## BaPtGa3 (I4mm)
PET-OMAD-S (machine-learned potential) results
volume: 21.4 Å³ per atom

## Y2ZrP3 (Fmmm)
PBEsol results
remark: doubtful: it relaxed to a cell whose proportions differ from the given one's by over 8%
volume: 20.4 Å³ per atom

## dipotassium peroxide (P-62m)
BEEF-vdW results
volume: 19.5 Å³ per atom
lab value: KO (Cmce): volume = 19.10 Å³/atom (diffraction)

## CdMgSSe (P3m1)
r²SCAN results
volume: 25.8 Å³ per atom